We ran MACE-MPA-0 (machine-learned potential) on GaAlNAs (11-20) in P3m1, No. 156 (3.5 Å thick layer) and found that its surface energy γ is 0.4 J/m^2.
Experimentally, bulk Ta2O5 (Amm2) has a band gap of 4.0 eV (powder, diffuse reflectance). When Ta<sub>2</sub>O<sub>5</sub> (010) in Cmmm, No. 65 (19.7 Å thick layer) is calculated with PBE0@PBE, the calculated minimum direct band gap is 4.437 eV.
When a nanosheet of MoSe<sub>2</sub> is calculated with r2SCAN, the ionization energy is 5.5 eV.
We ran PBE on the (11-20) surface of Si2CGe in P3m1 (5.2 Å film) (remark: doubtful) and found that its DOS near E<sub>F</sub> (about ±0.2 eV) is 0.084 states/eV per atom.
When Au<sub>3</sub>Mg<sub>2</sub> (0001) in P-3m1, No. 164 (16.8 Å thick layer) is calculated with LDA (VWN) (remark: doubtful), the DOS near E<sub>F</sub> (about ±0.2 eV) is 0.376 states/eV per atom.
When PdAu<sub>2</sub>Cu<sub>5</sub> in P4/mmm, No. 123 is calculated with PET-MAD-S 1.6 (machine-learned potential), the E<sub>form</sub> is -0.1 eV atom⁻¹.
We ran MACE-MPA-0 (machine-learned potential) on Nb<sub>3</sub>WO<sub>8</sub> in C2/m, No. 12 (remark: doubtful: it relaxed to a cell whose proportions differ from the given one's by over 8%) and found that its atomic volume is 12 A^3/atom.
We ran PET-OMat-S (machine-learned potential) on ZrGe<sub>2</sub> (010) in Cmcm, No. 63 (14.9 Å thick layer) and found that its surface energy γ is 1.2 J/m^2.
We ran PBEsol on Ga<sub>3</sub>PAsSb in P3m1, No. 156 and found that its DOS near E<sub>F</sub> (about ±0.2 eV) is 0.032 states/eV per atom.
When the point defect Pb<sub>Al</sub> (next to 10 Al and 2 Mo) in MoAl<sub>5</sub> in C2/c, No. 15 (1 out of 30) is calculated with PET-MAD-S 1.6 (machine-learned potential), the substitution energy is 2.6 eV.
When the neutral point defect v<sub>Sb</sub> in zinc blende GaSb in F-43m, No. 216 (supercell of 32 atoms, under antimony-rich conditions) is calculated with PBEsol, the ΔE<sub>f</sub> is 3.0 eV.
We ran HSE06@PBE on a nanosheet of Ga<sub>4</sub>TeSe<sub>3</sub> (remark: doubtful) and found that its ionization energy is 6.0 eV.
When the (010) surface of PdAuSn8 in C222 (17.3 Å film) is calculated with r2SCAN (remark: doubtful), the DOS near E<sub>F</sub> (about ±0.2 eV) is 0.420 states/eV per atom.
Measurements on InP (F-43m) find a band gap of 1.35 eV (cubic (-43m)). When cubic InP in F-43m, No. 216 is calculated with HSE06@PBE, the calculated max. energy gap near E<sub>F</sub> is 1.104 eV and the calculated E<sub>gap</sub> (HOMO-LUMO) is 1.104 eV.
In the lab, bulk LaC2 (tI6 (CaC2 type), I4/mmm) shows a band gap of 0 eV (a metal, no gap). When α-LaC<sub>2</sub> (110) (14.0 Å thick layer) is calculated with PBE, the calculated band-gap energy is 0.0 eV.
When ScGaAl<sub>2</sub>O<sub>6</sub> in Pm, No. 6 is calculated with PBEsol, the mean interatomic distance between scandium and its 4 nearest neighbouring atoms is 2.004 Å.